Calculated properties

Within GGA-PBEsol, Co11Ta5 (#99) is found to have a DOS near E_F (about ±0.4 eV) of 1.082 states/eV per atom, an electron spin polarization in an energy window around E_F of -15.62 % and a maximum site-projected spin moment of 0.829 Bohr magnetons. Within GGA-PBEsol, La2Mg17 (#166) (remark: without LO-TO splitting) is found to have a maximum zone-center phonon frequency (no LO-TO splitting) of 323 1/cm. Within PBE+D3(BJ), WMoS4 (Pm) (-0.5% biaxial strain in the (001) plane) is found to have a wavenumber of the lowest-lying optical phonon at the Brillouin zone centre (negative if imaginary) of 150.6 1/cm, an average ε_∞ of 12.31 and a directionally averaged long-wavelength refractive index of 3.509. Ge5Si11 (#6) was studied in GGA-PBE, where its atomic volume equals 21 A^3/atom. MoO9W2 (#65) was studied in PET-OMAD-S (machine-learned potential), where its compression modulus equals 173 GPa. Within GGA-PBEsol, Al4PAs3 (Pmm2) (remark: doubtful) is found to have a low-frequency dielectric constant of 11. CdMgS4Zn2 (#38) (+2.4% (010) biaxial strain) was studied in r²SCAN, where its cell parameter a equals 4.019 angstrom, its b-axis lattice constant equals 7.702 angstrom, its lattice constant c equals 11.53 angstrom, its density equals 3.681 g/cm3, its mean nearest-neighbour (NN) spacing equals 2.401 angstrom and its shortest Cd–X distance (X in the first shell) equals 2.537 angstrom. CoNiRu (#107) (lattice fixed to that of FeCoNi) was studied in GGA-PBE, where its mean nearest-neighbour (NN) spacing equals 2.477 angstrom and its ⟨d_NN⟩ (Ru site, 12-fold coordination) equals 2.529 angstrom. C3GeSnV3 (#25) was studied in LDA, where its DOS near E_F (about ±0.2 eV) equals 0.588 states/eV per atom. Within BLYP, Si2TiW (#26) (uniaxial [010] strain of -1.5%) is found to have a DOS near E_F (about ±0.2 eV) of 0.723 states/eV per atom. Within rSCAN, an isolated sheet of Cl2NiO2Sn (uniaxial ε = +0.75% along the shortest lattice translation) is found to have a net magnetization of 0.3 Bohr magnetons per atom. Within LDA, SiZr (#194) (+0.8% (0001) biaxial strain) is found to have an energy difference ΔE with respect to the unstrained lattice of 1.024 meV atom⁻¹ and a ⟨σ_∥⟩ (tension positive) of 1.166 GPa. Within PET-OMat-S (machine-learned potential), S8Sn3Ti (#166) (lattice fixed to that of ZrSn3S8) (remark: without LO-TO splitting) is found to have a maximum zone-center phonon frequency (no LO-TO splitting) of 312 1/cm. Within GGA-PBEsol, NaNbO3 (#221) is found to have a Poisson's ratio from the Hill-averaged bulk and shear moduli of 0.265, a longitudinal acoustic velocity (polycrystalline average) of 8.734 km/s, a transverse elastic wave velocity in the polycrystal of 4.941 km/s and a Debye temperature Θ_D from the average sound velocity of 709.6 K. GaAlPSb (R3m) was studied in PET-OMat-S (machine-learned potential) (remark: doubtful: it includes the strain energy of another functional's geometry), where its E_f equals -0.2 eV atom⁻¹. CoFe3 (#123) was studied in PET-OMat-S (machine-learned potential), where its E_f equals 0.0 eV atom⁻¹. Within GGA-PBE, Au2CuIn (P4/mmm) (+1% biaxial strain in the (001) plane) is found to have a theoretical VBM–CBM gap of 0.0 eV. When Cu2S3Sn (Cc) is measured, a = 6.66, b = 11.54, c = 6.66 Å (powder, XRD, on the paper's own axes) and the density is 4.708 g/cm³ (monoclinic, X-ray density). Within LDA, monoclinic Cu2S3Sn is found to have a cell parameter a of 6.527 angstrom, a b-axis lattice constant of 11.29 angstrom, a lattice constant c of 6.547 angstrom, a density of 4.999 g/cm3, a mean nearest-neighbour (NN) spacing of 2.269 angstrom and a ∠(a, c) of the conventional cell of 109.7 degrees. In experiments on unstrained NTi (NaCl type, Fm-3m), the Young's modulus is 390 GPa. In experiments on unstrained NTi (cubic, Fm-3m), the shear modulus is 192 GPa and the Poisson's ratio is 0.19. Within SevenNet-0 (machine-learned potential), NTi (#225) (lattice fixed to that of HfN) is found to have a Hill-averaged shear modulus G_H of 62.69 GPa, a VRH-averaged elastic modulus E of 156.0 GPa, a C11 of 162.8 GPa, a C12 of 70.81 GPa, a C44 of 77.17 GPa and a Poisson's ratio from the Hill-averaged bulk and shear moduli of 0.244. In the lab, MgO3Ti (R-3) shows a band gap of 3.7 eV (298 K). Within HSE06, MgO3Ti (#99) is found to have a theoretical VBM–CBM gap of 4.6 eV. F6Fe2LiNa (#38) (ferromagnetic order) was studied in LDA+U, where its net magnetization equals 0.8 Bohr magnetons per atom. Within GLLB-SC, HfO4Ti (#115) (at 6 GPa) (remark: doubtful) is found to have a m_h* (harmonic average over directions) of 1.426 m_e. Experiment gives AlP (F-43m) a smallest direct gap of 3.62 eV (zincblende, 298 K). cubic AlP was studied in GW (G₀W₀@PBE), where its theoretical E_g^dir equals 4.110 eV. CdHgS6Zr2 (#155) (-1.6% (0001) biaxial strain) was studied in GGA-PBEsol, where its effective mass of electrons equals 0.39 m_e. Mo2Se8TiW (#187) was studied in GFN1-xTB (tight binding) (remark: without LO-TO splitting), where its maximum zone-center phonon frequency (no LO-TO splitting) equals 296 1/cm. In experiments on unstrained AsIn (F-43m), the density is 5.672 g/cm³ (single crystal, 293 K). In experiments on unstrained AsIn (wurtzite, P63mc), a = 4.274 Å. wurtzite AsIn (#186) (+3% (0001) biaxial strain) was studied in GGA-PBE, where its cell parameter a equals 4.487 angstrom, its lattice constant c equals 7.049 angstrom, its density equals 5.126 g/cm3, its mean nearest-neighbour (NN) spacing equals 2.690 angstrom, its shortest In–X distance (X in the first shell) equals 2.690 angstrom and its longest In bond length in the first coordination shell equals 2.722 angstrom. Ag3Ta (#221) was studied in GGA-PBE, where its cell parameter a equals 4.164 angstrom, its density equals 11.61 g/cm3, its mean nearest-neighbour (NN) spacing equals 2.944 angstrom, its shortest Ag–X distance (X in the first shell) equals 2.944 angstrom and its longest Ag bond length in the first coordination shell equals 2.944 angstrom. Ge3NaP3 (#26) (-1% (001) biaxial strain) was studied in GGA-PBE, where its energy difference ΔE with respect to the unstrained lattice equals 1.102 meV atom⁻¹ and its ⟨σ_∥⟩ (tension positive) equals -0.731 GPa. Within optB88-vdW, HfMoN2 (P-3m1) (+2.25% uniaxial strain along [1-100]) (remark: doubtful) is found to have a mean magnitude of the group velocity on the Fermi surface of 3.251 10⁵ m/s. Within GGA-PBE, CoAg3Cu2 (P4mm) (at 4.5 GPa) is found to have an atomic volume of 14 A^3/atom. HfO4Zr (#115) was studied in GGA-PBEsol, where its E_f equals -3.6 eV atom⁻¹. Ga4Mn (#229) (+1.2% (001) biaxial strain) was studied in PET-OMat-S (machine-learned potential), where its energy difference ΔE with respect to the unstrained lattice equals 2.444 meV atom⁻¹ and its ⟨σ_∥⟩ (tension positive) equals 1.840 GPa.